DFT results

[DFT-r2SCAN] rock-salt scandium monosulfide, neutral S vacancy (V_S), S-rich: formation energy before relaxation = 4.38 eV, Δμ_tot = 0.0 μ_B
[DFT-r2SCAN] α″-Fe8N, (110) facet, Fe4N termination above 4 Fe: workfunction = 4.7 eV
[r2SCAN+rVV10 with HSE06 band edges] ScInSe2 in R3m, No. 160, Sc on the In site (Sc_In), in the growth environment that most promotes this defect (remark: further charges may be stable): formation energy (EF = Eg/2) = 2.18 eV
[r2SCAN with HSE06 band edges] sillenite-type Bi12TiO20, Al-on-Ti substitution (Al_Ti): N_unpaired (q = +1) = 0.00, N_unpaired (q = 0) = 1, N_unpaired (q = -1) = 0.00
[r2SCAN with HSE06 band edges] BaGeOF4 in Pbcm, No. 57, Cl-on-O substitution (Cl_O): (+/-) transition level above the valence band = 4.69 eV, (+/-) transition level below the conduction band = 1.59 eV
[DFT-r2SCAN] lanthanum hexaboride in Pm-3m, No. 221, (100) facet, La termination above B: workfunction = 2.0 eV [experiment: work function = 2.68 eV (single crystal, (100) face, 300 K, field-emission retarding potential)]
[r2SCAN with HSE06 band edges] magnesium tin nitride in Pna21, No. 33, H interstitial defect (H_i), in the growth environment that most promotes this defect: formation energy (EF = Eg/2) = 0.51 eV
[r2SCAN with HSE06 band edges] HoTaO4 in C2/c, Ho on Ta's site, in the growth that favours it most (remark: further charges may be stable): formation energy (EF = Eg/2) = 0.18 eV
[r2SCAN+rVV10 with HSE06 band edges] antimony trisulfide in C2/m, No. 12, Al-on-Sb substitution (Al_Sb), 4i, frac. coords. 0.13 0 0.49, growth conditions minimizing the defect's E_form (remark: further charges may be stable): formation energy (charge 0, Fermi level at VBM) = 0.75 eV, formation energy (charge -2, Fermi level at VBM) = 3.73 eV
[DFT-r2SCAN] Ba2SmCu3O6 in P4/mmm, No. 123, (103) facet, O termination above O and O: workfunction = 4.1 eV
[r2SCAN+rVV10] Ba6Sn2NF in Fm-3m, No. 225, (111) facet, F termination above Ba3Sn and, on the other side, Ba3Sn termination above N: γ_avg = 0.65 J/m2, isotropic part of the mean tensile surface stress = 0.2 N/m
[DFT-HSE06] (Fe0.625Ga0.375)2O3 in R-3c, No. 167, random solid solution: computed Eg = 3.5 eV